{"formula": "In3AlN4", "sg": "P3m1", "xc": "GFN1-xTB (tight binding)", "arithmetic mean of the Voigt and Reuss shear moduli [GPa]": 30.12, "polycrystalline Young's modulus (Hill) [GPa]": 80.33, "elastic stiffness c11 [GPa]": 123.6, "elastic stiffness c12 [GPa]": 59.26, "elastic stiffness c13 [GPa]": 55.15, "elastic stiffness c33 [GPa]": 137.4}
{"formula": "Hf6VSiC4", "sg": "P-6m2", "xc": "PET-OMat-S (machine-learned potential)", "arithmetic mean of the Voigt and Reuss shear moduli [GPa]": 104.3, "polycrystalline Young's modulus (Hill) [GPa]": 257.2, "elastic stiffness c11 [GPa]": 306.2, "elastic stiffness c12 [GPa]": 89.71, "elastic stiffness c13 [GPa]": 93.31, "elastic stiffness c33 [GPa]": 277.0}
{"formula": "vacancy-ordered double perovskite HfCs2I6", "xc": "MACE-MPA-0 (machine-learned potential)", "arithmetic mean of the Voigt and Reuss shear moduli [GPa]": 3.19, "polycrystalline Young's modulus (Hill) [GPa]": 8.19, "elastic stiffness c11 [GPa]": 8.84, "elastic stiffness c12 [GPa]": 5.06, "elastic stiffness c44 [GPa]": 4.53, "ν_H": 0.284}
{"formula": "BaHgO2", "sg": "R-3m", "xc": "r2SCAN+rVV10", "arithmetic mean of the Voigt and Reuss shear moduli [GPa]": 8.84, "polycrystalline Young's modulus (Hill) [GPa]": 25.15, "elastic stiffness c11 [GPa]": 64.18, "elastic stiffness c12 [GPa]": 34.45, "elastic stiffness c13 [GPa]": 49.09}
{"formula": "HfPN3", "sg": "Amm2", "xc": "r²SCAN", "arithmetic mean of the Voigt and Reuss shear moduli [GPa]": 71.91, "polycrystalline Young's modulus (Hill) [GPa]": 191.0, "ν_H": 0.328, "polycrystalline longitudinal sound velocity [km s⁻¹]": 6.898, "transverse wave speed c_T in a polycrystalline solid [km s⁻¹]": 3.490}
{"formula": "Fe3CoNi8", "sg": "Pmmm", "xc": "MACE-MPA-0 (machine-learned potential)", "arithmetic mean of the Voigt and Reuss shear moduli [GPa]": 101.7, "polycrystalline Young's modulus (Hill) [GPa]": 262.0, "ν_H": 0.288, "polycrystalline longitudinal sound velocity [km s⁻¹]": 6.300, "transverse wave speed c_T in a polycrystalline solid [km s⁻¹]": 3.436, "Debye temperature (elastic) [K]": 510.2}
{"formula": "Nb5C6", "sg": "P6_3/mcm", "xc": "PET-OMat-S (machine-learned potential)", "arithmetic mean of the Voigt and Reuss shear moduli [GPa]": 124.0, "polycrystalline Young's modulus (Hill) [GPa]": 316.3, "elastic stiffness c11 [GPa]": 414.8, "elastic stiffness c12 [GPa]": 121.2, "elastic stiffness c13 [GPa]": 168.9, "elastic stiffness c33 [GPa]": 369.2}
{"formula": "FeMg3B8", "sg": "Cmmm", "xc": "PET-OMat-S (machine-learned potential)", "arithmetic mean of the Voigt and Reuss shear moduli [GPa]": 137.2, "polycrystalline Young's modulus (Hill) [GPa]": 321.2, "ν_H": 0.170, "polycrystalline longitudinal sound velocity [km s⁻¹]": 10.17, "transverse wave speed c_T in a polycrystalline solid [km s⁻¹]": 6.412, "Debye temperature (elastic) [K]": 1013}
{"formula": "Hf2ZrTiS8", "sg": "P2/m", "xc": "r2SCAN+rVV10", "arithmetic mean of the Voigt and Reuss shear moduli [GPa]": 27.06, "polycrystalline Young's modulus (Hill) [GPa]": 65.94, "ν_H": 0.218}
{"formula": "rock-salt GaAs", "sg": "Fm-3m", "experimental value": "GaAs (F-43m): shear modulus = 46.6 GPa, Young's modulus = 117 GPa, Poisson's ratio = 0.23, longitudinal speed of sound = 5.12 km/s, transverse speed of sound = 3.35 km/s (single crystal, 300 K, piezoelectrically active shear mode)", "xc": "GFN1-xTB (tight binding)", "arithmetic mean of the Voigt and Reuss shear moduli [GPa]": 22.07, "polycrystalline Young's modulus (Hill) [GPa]": 59.74, "total energy per atom referenced to the zinc-blende (B3) structure [meV/atom]": 213.3, "ν_H": 0.353, "polycrystalline longitudinal sound velocity [km s⁻¹]": 3.988, "transverse wave speed c_T in a polycrystalline solid [km s⁻¹]": 1.900}
{"formula": "rock-salt NaF", "sg": "Fm-3m", "experimental value": "shear modulus = 31 GPa (polycrystal, 298 K), Young's modulus = 77 GPa (polycrystal, 298 K), C11 = 97 GPa (cubic, single crystal, 298 K), C12 = 24.59 GPa (single crystal, 300 K), C44 = 28 GPa (single crystal)", "xc": "PBEsol", "arithmetic mean of the Voigt and Reuss shear moduli [GPa]": 31.49, "polycrystalline Young's modulus (Hill) [GPa]": 77.72, "elastic stiffness c11 [GPa]": 102.7, "elastic stiffness c12 [GPa]": 21.72, "elastic stiffness c44 [GPa]": 26.60}
{"formula": "InTlSe2", "sg": "I4/mcm", "experimental value": "C11 = 42.11 GPa (single crystal, ultrasonic pulse-echo overlap), C12 = 12.59 GPa (single crystal, ultrasonic pulse-echo overlap), C13 = 8.93 GPa (single crystal, ultrasonic pulse-echo overlap)", "xc": "PBE", "arithmetic mean of the Voigt and Reuss shear moduli [GPa]": 10.74, "polycrystalline Young's modulus (Hill) [GPa]": 27.85, "elastic stiffness c11 [GPa]": 33.82, "elastic stiffness c12 [GPa]": 15.03, "elastic stiffness c13 [GPa]": 11.40}